monoclinic CrV7O8 in #12 by r2SCAN+U → maximum on-site magnetic moment 3.13 μ_B, saturation magnetisation μ_0M_s 0.00 T, energy advantage of parallel spin alignment over the best alternative arrangement -294 meV per magnetic atom
monoclinic Li5Ni8Al5O18 in #8, transition: Curie by r2SCAN+U linear response → linear-response mean-field estimate of the Curie point 432 K
B1 NaCl by r²SCAN → incompressibility 28 GPa; vs measured: bulk modulus = 25.1 GPa
hexagonal Zr3B4S in #187 by PBE → incompressibility 205 GPa